Calculated properties

HSE06 predicts that rhombohedral In₄BAs₄Sb (R3m) has a density of states within about 0.2 eV of the Fermi level of 0.059 states/eV per atom. optB88-vdW gives Ni5Al3 (Cmmm) (+3% biaxial strain in the (010) plane, other dimensions held) a density of states within about 0.2 eV of the Fermi level of 0.514 states/eV per atom, an energy relative to the unstrained cell of 22.26 meV/atom and a mean in-plane stress, positive in tension of 9.427 GPa. r2SCAN gives Rb5AgC2O6F2 (Pm) a formation energy of -1.90 eV per atom. PET-OMat-S (machine-learned potential) gives trigonal ordered Ge₀.₅SiSn₀.₅C (P3m1) (remark: without LO-TO splitting) a highest zone-center phonon of 745 cm⁻¹. r²SCAN+SOC predicts that tetragonal MgBaAsBr (P4/nmm) has a hole mass (harmonic mean over directions) of 1.011 m_e. HSE06 gives merenskyite (PdTe₂) (uniaxial ε_[112̄0] = +2%, ε⊥ = 0) (remark: without LO-TO splitting) a highest zone-center phonon of 184 cm⁻¹. optPBE-vdW predicts that O1-NiO₂ (uniaxial strain ε = -0.75% along [11̄00]) has a calculated band gap of 0.80 eV. Experiment gives Cd0.25Zn0.75O (alloy, P63mc) a band gap of 2.46 eV (film, near-band-edge luminescence). HSE06 gives rhombohedral ordered Cd₀.₂₅Zn₀.₇₅O (R3m) (biaxial ε∥ = -1.6%, (112̄0) plane) a calculated smallest direct gap of 1.675 eV, an energy relative to the unstrained cell of 4.196 meV/atom and a mean in-plane stress, positive in tension of -3.194 GPa. PBEsol gives triclinic ordered Sr₀.₅Ca₀.₅IBr (P1̄) a bulk modulus of 24 GPa. MACE-MPA-0 (machine-learned potential) predicts that tetragonal GaSr₂O₃H (I4mm) has an elastic constant C44 of 42.95 GPa, a Poisson's ratio (Hill average) of 0.261, a longitudinal speed of sound in a polycrystal of 5.432 km/s, a transverse speed of sound in a polycrystal of 3.091 km/s and an elastic Debye temperature of 422.8 K. PBEsol gives tetragonal HfGeN₂O (I4mm) an elastic constant C44 of 16.84 GPa and a Poisson's ratio (Hill average) of 0.394. PBEsol predicts that Ag2In3 (P-3m1) has a calculated band gap of 0.00 eV. HSEsol predicts that tetragonal Al₂Ag₂La (I4/mmm) has a density of states within about 0.2 eV of the Fermi level of 0.448 states/eV per atom. PET-OMAD-S+D3(BJ) (machine-learned potential) gives tetragonal PbLiP (P4/nmm) a bulk modulus of 55 GPa. SCAN+rVV10 gives trigonal PuCs₂Cl₆ (P3̄m1) (remark: doubtful) a calculated band gap of 0.00 eV. LDA gives trigonal ordered Ge₀.₅Sn₀.₅S₁.₅Te₀.₅ (P3m1) a volume of 21.5 Å³ per atom.